Mg4V2O9 (P-3c1) / r²SCAN / energy of formation: -2.79 eV per atom
tetragonal TaAu3 (P4/mmm) / r²SCAN / energy of formation: -0.07 eV per atom
tetragonal AcHg6 (P4/mmm) / r²SCAN / energy of formation: -0.28 eV per atom
tetragonal Y4Bi3Te (I4/mmm) / PBEsol / energy of formation: -1.10 eV per atom
cotunnite HfO2 / r²SCAN / energy of formation: -3.69 eV per atom [experimental value: HfO2 (monoclinic, P21/c): formation enthalpy -1144.7 kJ/mol (298 K)]
Ag3ZnIn (P-1) / r²SCAN / energy of formation: -0.02 eV per atom
triclinic Li3V5O10 (P-1) / r2SCAN+U / energy of formation: -2.45 eV per atom
Ag3Al5 (Cm) / r²SCAN / energy of formation: -0.02 eV per atom
orthorhombic Ca2MoO4 (Pbam) / HSE06 / energy of formation: -2.58 eV per atom
ilmenite AgSbO3 (R-3) / r2SCANh / energy of formation: -1.14 eV per atom
tetragonal RaTa7O9 (P4/mmm) / r²SCAN / energy of formation: -2.47 eV per atom
tetragonal Ti4NbCo5 (P4/mmm) / r²SCAN / energy of formation: -0.35 eV per atom
hexagonal Sc2InS (P63/mmc) / r2SCAN+rVV10 / energy of formation: -1.35 eV per atom
Sc2HfN2 (R-3m) / r²SCAN / energy of formation: -1.69 eV per atom
monoclinic LiTiF5 (C2/c) / r2SCAN+U / energy of formation: -3.51 eV per atom
InGa3N4 (Pmn21) / HSE06 / energy of formation: -0.38 eV per atom
monoclinic SrRh3As2 (C2/m) / r²SCAN / energy of formation: -0.78 eV per atom
tetragonal CoNi4Be (P4/mmm) / OFR2 / energy of formation: -0.15 eV per atom
Hf4MnN2 (Cmcm) / r²SCAN / energy of formation: -1.14 eV per atom
monoclinic Sr3Ta2O8 (C2/c) / r²SCAN / energy of formation: -3.24 eV per atom
Sc6CAs2 (P21/c) / r²SCAN / energy of formation: -0.94 eV per atom
rhombohedral HfTaC2 (R-3m) / r²SCAN / energy of formation: -0.93 eV per atom
InTi3N2 (P63/mmc) / r²SCAN / energy of formation: -1.45 eV per atom
Sr2SbCl (R-3m) / r²SCAN / energy of formation: -1.81 eV per atom
ilmenite NaNbO3 / PBEsol / energy of formation: -2.56 eV per atom [experimental value: NaNbO3 (orthorhombic perovskite, Pbcm): formation enthalpy -1299 kJ/mol (powder, 298 K, oxide melt solution calorimetry with thermochemical cycle)]
hexagonal CaCe2N3 (P63/mmc) / r²SCAN / energy of formation: -1.54 eV per atom
rhombohedral Y2CH (R-3m) / r²SCAN / energy of formation: -0.55 eV per atom
Na2Mn3O7 (P-1) / r2SCAN+U / energy of formation: -1.95 eV per atom
orthorhombic HfTi2N (Cmmm) / r²SCAN / energy of formation: -1.12 eV per atom
Sn2Sb2Te5 (P-3m1) / HSE06 / energy of formation: -0.19 eV per atom
orthorhombic LiSc5Cd6 (Immm) / r²SCAN / energy of formation: -0.30 eV per atom
CdBeS2 (Pna21) / r²SCAN / energy of formation: -0.98 eV per atom